DFT results

We ran LAK on AlB2-type MnB2 (P6/mmm) and found that its lattice constant a is 3.023 angstrom and its unit-cell edge length c is 3.117 angstrom. In the lab, it shows a = 3.009, c = 3.039 Å.

We ran PET-OMATPES (a learned potential that was trained on r2SCAN), at its own relaxed structure and not DFT's on FeB-type hafnium monosilicide and found that its E<sub>form</sub> is -0.9 eV atom⁻¹. Experiment gives it a formation enthalpy of -142 kJ/mol (298 K).

We ran r2SCAN+D3 on hexagonal Ti<sub>3</sub>GeC<sub>2</sub> (P6<sub>3</sub>/mmc, no. 194) and found that its E<sub>form</sub> is -1.0 eV atom⁻¹.

We ran r2SCANh on NaV2O4 (C2/c) and found that its Debye temperature is 516 K.

We ran vdW-DF3-opt2 on C15 ZrZn<sub>2</sub> and found that its E<sub>form</sub> is -0.3 eV atom⁻¹. Experimentally, it has a formation enthalpy of -148 kJ/mol, or -0.512 eV/atom (298 K).

We ran r2SCAN0 on monoclinic sodium trititanate (Na<sub>2</sub>Ti<sub>3</sub>O<sub>7</sub>) (P2<sub>1</sub>/m, no. 11) (on the r2SCAN structure) and found that its calculated energy band gap is 5.9 eV. In experiments on it, the optical gap is 3.7 eV (pristine, undoped, UV-vis diffuse reflectance).

We ran PBE+U on GdFeO3 (Pnma) (remark: without LO-TO splitting) and found that its highest Γ-point phonon frequency is 596 cm-1. Experimentally, GdFeO3 (Pnma) has a highest zone-centre phonon of 640.5 cm⁻¹ (powder, 80 K, Raman).

When Ba2YCu4O8 (Cmmm) is calculated with optB86b-vdW, Reuss's bound, as under hydrostatic pressure, the B<sub>0</sub> is 112 GPa. Experimentally, Ba2YCu4O8 (Cmmm) has a bulk modulus of 120 GPa (adiabatic).

We ran r2SCAN on X2 phase yttrium orthosilicate and found that its ε<sub>∞</sub> is 3.29. As measured, it has an electronic permittivity of 3.12 (middle principal value, infrared generalized ellipsometry).

We ran LDA on orthorhombic potassium cyanide (Pmmn, no. 59) and found that its aggregate shear modulus is 6.91 GPa, its E<sub>iso</sub> is 18.8 GPa and its Poisson's ratio (polycrystalline average) is 0.359.

When cubic Be<sub>3</sub>Mn<sub>4</sub>Si<sub>3</sub>O<sub>12</sub>S (P-43n, no. 218) is calculated with SCAN, the Mn spin moment is 4.03 μ_B.

We ran vdW-DF2 on rock-salt yttrium antimonide and found that its aggregate shear modulus is 34.8 GPa, its E<sub>iso</sub> is 85.8 GPa, its Poisson's ratio (polycrystalline average) is 0.233, its elastic constant C<sub>11</sub> is 124 GPa, its elastic constant C<sub>12</sub> is 18.6 GPa and its elastic constant C<sub>13</sub> is 18.6 GPa.

We ran revPBE+D3 on cubic osmium diselenide (OsSe<sub>2</sub>) (Pa-3, no. 205) and found that its E<sub>form</sub> is -0.3 eV atom⁻¹. When it is measured, the formation enthalpy is -28.7 kcal/mol (298 K).

When FeSi-type chromium monosilicide is calculated with r2SCAN+D4, the Cr spin moment is 1.95 μ_B.

When orthorhombic Mg<sub>2</sub>Cu (Fddd, no. 70) is calculated with RPBE, the E<sub>form</sub> is -0.1 eV atom⁻¹. Experiment gives it a formation enthalpy of -6.95 kcal/mol (298 K).

We ran HSE06 on LiMnPO4 (Pnma) (on the r2SCAN+D3 structure) (remark: on the structure from r²SCAN+D3, of the electrons alone, at long wavelengths) and found that its real part of the refractive index is 1.68 and its Δn is 0.0144. In the lab, LiMnPO4 (Pnma) shows a refractive index of 1.666 (lithiophilite, at 589 nm, middle principal value) and a size of the birefringence of 0.014 (lithiophilite, at 589 nm, approximate maximum birefringence).

We ran BEEF-vdW on alpha-bismuth oxide and found that its lattice constant a is 5.981 angstrom, its lattice parameter b is 8.400 angstrom, its unit-cell edge length c is 7.628 angstrom and its unit-cell angle β is 112.79 °. When it is measured, a = 5.849, b = 8.164, c = 7.504 Å (alpha, monoclinic, 300 K, synchrotron powder XRD, on the paper's own axes).

When zinc-blende cadmium telluride is calculated with HSEsol, the zone-centre transverse optical phonon frequency is 144 cm-1. As measured, it has a zone-centre TO phonon of 140 cm⁻¹ (cubic).

When Sr(OH)2 (Pnma) is calculated with r2SCAN, the cohesive energy is 4.39 eV atom⁻¹.

When ferroelectric sodium nitrite is calculated with optB88-vdW, the B<sub>0</sub> is 30 GPa. When it is measured, the bulk modulus is 21.9 GPa (single crystal, diamond-anvil single-crystal XRD).

When orthorhombic CsYHgSe<sub>3</sub> (Cmcm, no. 63) is calculated with r2SCAN+rVV10, the mean atomic volume is 31 A^3/atom. Experimentally, it has a volume of 30.65 Å³/atom (153 K, diffraction).

We ran optB88-vdW on hexagonal Pr<sub>3</sub>Ga<sub>3</sub>Ge<sub>2</sub>O<sub>10</sub>S<sub>3</sub> (P-62c, no. 190) and found that its mean atomic volume is 16 A^3/atom.

We ran PBE0 on EuVO4 (I41/amd) and found that its calculated smallest direct gap is 4.25 eV.

We ran B3LYP on zircon-type yttrium orthovanadate and found that its lattice constant a is 7.176 angstrom and its unit-cell edge length c is 6.322 angstrom. As measured, it has a = 7.123, c = 6.292 Å (zircon type).